DFT results

compound, space group, case, method, remark, electron effective mass [m_e], measured
Ca4S3O, No. 221, -, PBE, -, 0.44, -
wurtzite beryllium telluride, -, -, PBEsol, doubtful, 0.36, -
SiGeO4, No. 65, -, LDA, -, 0.35, -
GaAl3As4, No. 115, -, PBE+D3(BJ), -, 0.12, -
Bi2O2Se, I4/mmm, -, PBE, -, 0.17, electron mass 0.37 m_e (along c)
Na3Sc2InS6, No. 12, -, PBEsol, -, 0.64, -
sphalerite-type cadmium(II) telluride, -, -, LDA, -, 0.05, "electron mass 0.1 m_e (zincblende, 300 K)"
cubic boron monoarsenide, No. 216, "+4.5% uniaxial strain along [111], other dimensions held", PBE+D3(BJ), -, 0.33, -